Computed values

Calculations on Y₂SiTe [R3̄m] with DFT-r2SCAN yield a ΔE_f of -1.30 eV per atom.
Calculations on PuRhB₄ [Cmmm] with DFT-r2SCAN yield a calculated band-gap energy of 0.00 eV.
Calculations on WRu₅Si₄ [P4/mmm] with DFT-r2SCAN yield a K_0 of 293 GPa.
Calculations on AgPtO2 [P2/m] with AFQMC on cohesion (with the RPA's size correction) yield an E_coh (AFQMC) of 3.992 eV per atom and a relative correlation contribution to the cohesive energy of 64 %.
Calculations on Ti₃WN₄ [Pm3̄m] with r2SCAN+DMFT at 600 K yield a minimum of the magnetic-ion character at the VBM and at the CBM (DMFT, 0 if gapless or if the gap is set by a wide band) of 0.00 %.
With DFT-r2SCAN, we obtain for Y₄Co [Fdd2] a ΔE_f of 0.02 eV per atom.
With PBEsol+DMFT at 600 K, we obtain for MgPd8 [I4/mmm] (double counting: following, bands: pbesol, kelvin: 600) a minimum of the magnetic-ion character at the VBM and at the CBM (DMFT, 0 if gapless or if the gap is set by a wide band) of 0.00 %.
With DFT-HSE06, we obtain for SrCu₂Se₂ [P3̄m1] a calculated minimum vertical gap between the valence and conduction bands of 1.67 eV.
Calculations on the (201) surface of BaSiP2 [C2/c] with DFT-r2SCAN (remark: perhaps lowered by a distortion) yield a surface energy per unit area of 0.67 J/m^2.
Calculations on Mn₂Ga₃ [P4/m] with DFT-r2SCAN yield a volume of 14.4 Å³/atom.
With DFT-HSE06, we obtain for potassium hexahydroxoplumbate(IV) [R3̄] a calculated band-gap energy of 3.82 eV.
Calculations on SrSi₆N₈ [Imm2] with diffusion Monte Carlo on cohesion (with LDA's fixed nodes, against r2SCAN+rVV10) yield a DMC correction to E_coh of -0.09 eV per atom.
Calculations on CaGd₂O₄ [Fd3̄m] with DFT-r2SCAN yield a maximum altermagnetic splitting ΔE_max of 0.30 eV, a mean altermagnetic spin-splitting energy ⟨ΔE⟩ of 0.043 eV and an energy by which the lowest altermagnetic ordering is favored over its best non-AM competitor of 0.0 meV per magnetic atom.
With DFT-HSE06, we obtain for Sr2NiWO6 [I4/m] a calculated minimum vertical gap between the valence and conduction bands of 4.33 eV. In experiments on it, the band gap is 3.3 eV (powder, UV-vis diffuse reflectance).
With DFT-HSE06, we obtain for Cs2Li3GaO4 [Ibam] a calculated minimum vertical gap between the valence and conduction bands of 5.54 eV and a calculated band-gap energy (incl. SOC) of 5.51 eV.
Calculations on Ca4NiZn3 [Pmm2] with DFT-r2SCAN yield a shear modulus of 17 GPa and a Young's modulus of 43 GPa.
Calculations on the (202̄1) facet of Sc₄GeN₃ [P6₃/mmc] with r2SCAN+rVV10 yield a surface energy per unit area of 2.07 J/m^2.
With DFT-r2SCAN, we obtain for ScMgMo [P4/nmm] a density of 4.50 g/cm3, a formation energy ΔE_cp relative to the most competing phases of -3 meV atom⁻¹, a cohesion energy of 3.82 eV per atom and a N(E_F) of 0.65 per eV per atom.
With DFT-r2SCAN, we obtain for the (131) surface of Mg6SeS5 [C2/m] a surface energy per unit area of 0.46 J/m^2.
Calculations on MgHg₂Se₃ [Imm2] with r2SCAN+rVV10 yield a K_0 of 52 GPa.
With r2SCAN+rVV10, we obtain for MgAl2Te2S2 [R-3m] a magnetic moment of 0.00 μ_B/atom.
With DFT-r2SCAN, we obtain for Pr₂Ir₂Ga [C2/c] a density of 11.18 g/cm3, a formation energy ΔE_cp relative to the most competing phases of -29 meV atom⁻¹ and a N(E_F) of 0.54 per eV per atom.
Calculations on Co₃ZnGa₂ [P6/mmm] with PBEsol+DMFT at 600 K with a fixed double counting yield a minimum of the magnetic-ion character at the VBM and at the CBM (DMFT, 0 if gapless or if the gap is set by a wide band) of 0.00 %.
With DFT-r2SCAN, we obtain for K₂PtTe₂ [Immm] a ΔE_f of -0.97 eV per atom.